First-principles data

Mg$_2$Pb$_3$GeSn$_2$Se$_8$ [C2/m, No. 12] | GGA-PBEsol | average volume per atom 25 Å^3/atom
SnAl$_5$Pd$_3$Ru$_3$ [Cmm2, No. 35] | MACE-MPA-0 (machine-learned potential) | average volume per atom 15 Å^3/atom
NiW$_3$Ti$_2$ [C2, No. 5], P = 8 GPa | GGA-PBEsol | average volume per atom 15 Å^3/atom
ordered Ba$_{0.5}$Sr$_{0.5}$Ca$_2$PBi [P4mm, No. 99], P4mm atomic arrangement with 100% mixed pairs | GGA-PBEsol | average volume per atom 36 Å^3/atom
Ca2BiSbO6 [C2/m] | GGA-PBEsol | average volume per atom 14 Å^3/atom
Au3Ag4Cu2Sn3 [P3m1] | r2SCAN meta-GGA | average volume per atom 19 Å^3/atom
Li3Y3Pd2PtSi3 [Cm], Cm order | GGA-PBEsol | average volume per atom 16 Å^3/atom
Al$_3$Cu$_3$Co$_2$ [Pmmm, No. 47] | HSE06 hybrid DFT (remark: doubtful) | average volume per atom 13 Å^3/atom
C$_3$H$_9$ClSi [P2$_1$/m, No. 11], P = 4 GPa | r2SCAN+D3(BJ) | average volume per atom 9 Å^3/atom
Cu$_4$Ag$_3$ [I4/mmm, No. 139], -2% biaxial strain parallel to (001) | PET-OMat-S (machine-learned potential) | average volume per atom 14 Å^3/atom
PuSbTe [P4/nmm] | PET-OMat-S (machine-learned potential) | average volume per atom 28 Å^3/atom
Mo$_2$WTaC$_4$ [P3m1, No. 156], P = 4.5 GPa | MACE-MPA-0 (machine-learned potential) | average volume per atom 10 Å^3/atom
RbVBr6 [F-43m], +1.5% uniaxial strain along [001] | HSE06 hybrid DFT | average volume per atom 37 Å^3/atom
HfSrTeO$_6$ [P312, No. 149] | PBE0 | average volume per atom 15 Å^3/atom
In$_6$Te$_2$S [C2/m, No. 12] | PET-MAD-S 1.6 (machine-learned potential) | average volume per atom 30 Å^3/atom
Cd$_5$BeTe$_6$ [P3m1, No. 156], -1.2% biaxial strain parallel to (11-20) | r2SCAN meta-GGA | average volume per atom 33 Å^3/atom
Ir8Ni [I4/mmm], at 10 GPa | GGA-PBEsol | average volume per atom 13 Å^3/atom
RhAsS [Pmn21] | r2SCAN meta-GGA | average volume per atom 17 Å^3/atom
Mg3Pd4Ga2 [P-3m1], +1.2% biaxial strain in the (0001) plane | r2SCAN+SOC | average volume per atom 16 Å^3/atom
PbGe$_3$SSe$_3$ [Cm, No. 8], -1.5% [010] uniaxial strain | r2SCAN+rVV10 | average volume per atom 24 Å^3/atom
Co2PtPd [P4/mmm], +0.5% uniaxial strain along [001] | SevenNet-l3i5 (machine-learned potential) | average volume per atom 14 Å^3/atom
C2Cl3N [Cmc21], at 3 GPa | HSE06+D3 | average volume per atom 18 Å^3/atom
CV$_2$ [P-3m1, No. 164], -2% biaxial strain parallel to (11-20) | r2SCAN meta-GGA | average volume per atom 10 Å^3/atom [measured: unstrained CV2 (Pbcn): volume = 10.99 Å³/atom (diffraction)]
Al$_3$Sb$_2$As [Cmcm, No. 63] | r2SCAN meta-GGA | average volume per atom 22 Å^3/atom
ordered AlAs$_{0.8}$Sb$_{0.2}$ [I-4, No. 82], +2.25% [001] uniaxial strain | vdW-DF2 | average volume per atom 26 Å^3/atom
Ga$_2$Rh$_2$La [P4/nmm, No. 129] | GGA-PBEsol | average volume per atom 18 Å^3/atom
ordered BiSbSe$_{1.5}$Te$_{1.5}$ [R3m, No. 160], R3m atomic arrangement with 0% mixed pairs | rev-vdW-DF2 | average volume per atom 31 Å^3/atom
ordered FeCu$_2$Se$_{0.5}$S$_{1.5}$ [Cm, No. 8] | PET-OMat-S (machine-learned potential) | average volume per atom 14 Å^3/atom
SnPb$_4$Se$_2$Te$_3$ [R3m, No. 160] | GGA-PBEsol | average volume per atom 31 Å^3/atom
europium hydride chloride [P4/nmm, No. 129], +1% [110] uniaxial strain | r2SCAN meta-GGA | average volume per atom 19 Å^3/atom
ordered Mg$_{0.125}$Hg$_{0.875}$S$_{0.5}$Se$_{0.5}$ [P3m1, No. 156] | r2SCAN meta-GGA | average volume per atom 27 Å^3/atom
GaBiS2 [R-3m] | GGA-PBEsol | average volume per atom 23 Å^3/atom